* HfVO4 in P-4m2, at 3 GPa: LAK magnetization M 0.17 Bohr magnetons per atom
* NiAg in R-3m: PBEsol magnetization M 0.16 Bohr magnetons per atom
* Fe5B2Si in I4/mcm, -0.8% biaxial strain in the (001) plane: PBE magnetization M 1.07 Bohr magnetons per atom; vs expt.: Fe5B2Si (I4/mcm): net moment = 1.13 μB/atom (at 5 K, from the magnetisation in 5 T, on a polycrystal)
* double perovskite La2CrFeO6 in R-3, -1% uniaxial strain along [0001]: revTPSS (remark: not the ground state) magnetization M 0.79 Bohr magnetons per atom
* CaFe2S4 in I4_1/amd, at 6 GPa: HSEsol magnetization M 0.00 Bohr magnetons per atom
* NaCuVO4 in P4322: r²SCAN magnetization M 0.14 Bohr magnetons per atom
* Cr4OTe3Cl4 in Pmm2: HSEsol magnetization M 1.10 Bohr magnetons per atom
* Fe5Pt3Ni4 in Pm, +1.2% biaxial strain in the (001) plane: PBEsol magnetization M 1.44 Bohr magnetons per atom
* Mg3CuS4 in P-6m2: PBEsol (remark: doubtful) magnetization M 0.12 Bohr magnetons per atom
* CsCl-type MnNi: PBEsol magnetization M 2.15 Bohr magnetons per atom
* KMnZrF7 in Cmcm: r²SCAN magnetization M 0.50 Bohr magnetons per atom
* MnFeCl4, sheet: PBE magnetization M 1.50 Bohr magnetons per atom
* cesium manganese iodide in P6_3/mmc, +1% biaxial strain in the (0001) plane: PBE magnetization M 0.00 Bohr magnetons per atom
* KCoSn3O8 in Cm: r²SCAN magnetization M 0.00 Bohr magnetons per atom
* LiNiTiO4 in C2/c: PBE+U magnetization M 0.14 Bohr magnetons per atom
* NaFeO2 in C2/m: AM05 magnetization M 0.00 Bohr magnetons per atom; vs expt.: NaFeO2 (R-3m): saturation moment per atom = 1.25 μB (in a saturating field, pulsed-field magnetization to 25 T)
* CdCoO2 in Pbam: PBE+U magnetization M 0.00 Bohr magnetons per atom
* NbMo2VS8 in P-6m2: r²SCAN magnetization M 0.15 Bohr magnetons per atom
* RhCo in P-6m2, +2% biaxial strain in the (0001) plane, other dimensions held: PBE magnetization M 1.31 Bohr magnetons per atom
* Ni2PClBr2, atomically thin sheet, -1.5% uniaxial strain in its plane, at right angles to a shortest lattice vector: RPBE magnetization M 0.19 Bohr magnetons per atom
* TbYAl4 in P6/mmm: PBE magnetization M 1.01 Bohr magnetons per atom
* FeRu in P4/nmm: MS2 magnetization M 1.12 Bohr magnetons per atom
* MnSe2O6 in P2_1/c, +1.5% uniaxial strain along [001]: PBEsol magnetization M 0.33 Bohr magnetons per atom
* HgMnS2 in P3m1: LDA (remark: not the ground state) magnetization M 1.25 Bohr magnetons per atom
* ZrFe6Si6 in P6/mmm: PW91 (remark: not the ground state) magnetization M 0.61 Bohr magnetons per atom
* Bi2RuFeO6 in C2/m, at 4.5 GPa: r²SCAN+rVV10 magnetization M 0.60 Bohr magnetons per atom
* CrNb2CN2 in Immm: AM05 magnetization M 0.32 Bohr magnetons per atom
* Hf2ZrCrN4 in Pmm2: r²SCAN magnetization M 0.37 Bohr magnetons per atom
* Mn6GaAgN2 in Fm-3m: PBE magnetization M 0.81 Bohr magnetons per atom
* Gd2Ga2Ge5 in C2/m: PBE+U magnetization M 0.00 Bohr magnetons per atom
* vanadyl molybdate in P4/n: PBEsol (remark: doubtful: the cells may differ in a second way, such as a distortion that only some of them made, so their differences needn't come from the stated change) magnetization M 0.09 Bohr magnetons per atom
* FeCoB2 in Amm2: PBEsol magnetization M 0.20 Bohr magnetons per atom